CoAg2Al3 in P3m1 (-1% uniaxial strain along [1-100]) was studied in EAM (force field) (remark: doubtful: it relaxed to a cell whose proportions differ from the given one's by over 8%), where its atomic volume equals 15.8 Å3/atom. Bi4SSeTe4 in C2/m (at 4 GPa) was studied in PET-MAD-S 1.6+D3(BJ) (machine-learned potential), where its atomic volume equals 29.2 Å3/atom. Within MACE-MPA-0 (machine-learned potential), Pb2ZrTiO6 in P4mm is found to have an atomic volume of 14.7 Å3/atom. Within PET-OMAD-S (machine-learned potential), Mg2Cd2P2BrCl in C2 (+0.5% uniaxial strain along [010]) is found to have an atomic volume of 27.3 Å3/atom. ordered In0.5Ga0.5Te in R3m, #160 was studied in PBE+D3(BJ), where its atomic volume equals 32.5 Å3/atom. ordered Hf0.5Zr0.5 in P-6m2, #187 was studied in PET-OMat-S (machine-learned potential), where its atomic volume equals 22.9 Å3/atom. Within PBE+D3(BJ), ordered NbS1.5Se0.5 in P3m1, #156 (P3m1 atomic arrangement with 20% mixed pairs) is found to have an atomic volume of 19.4 Å3/atom. Within PBE+U, V3CoNa2O8 in R3c, #161 is found to have an atomic volume of 11.8 Å3/atom. Ru2CuAl6 in C2/m (at 5 GPa) was studied in optB88-vdW, where its atomic volume equals 13.8 Å3/atom. Within GGA-PBEsol, LaRbAsCl in R3m, #160 is found to have an atomic volume of 32.8 Å3/atom. Within GGA-PBE, BiIn3 in Fm-3m, #225 is found to have an atomic volume of 29.9 Å3/atom. Within SevenNet-l3i5 (machine-learned potential), SnLa2TiO6 in R-3 is found to have an atomic volume of 14.6 Å3/atom. Within PBE+D3(BJ), AgCsO in I4/mmm, #139 (4 GPa) is found to have an atomic volume of 23.6 Å3/atom. Measurements on AgCsO (I4/mmm) at ambient pressure find a volume of 26.96 Å³/atom (diffraction). Within PET-OMAD-S (machine-learned potential), zinc-blende CdS is found to have an atomic volume of 24.7 Å3/atom. In experiments on CdS (F-43m), the volume is 24.81 Å³/atom (diffraction). TiWSi4 in F222 (+1.6% biaxial strain in the (001) plane) was studied in GGA-PBE, where its atomic volume equals 14.2 Å3/atom. Within PET-OMat-S (machine-learned potential), ordered Ga0.5Al0.5N in Cm, #8 ((100) plane strained biaxially by +1%) is found to have an atomic volume of 11.3 Å3/atom.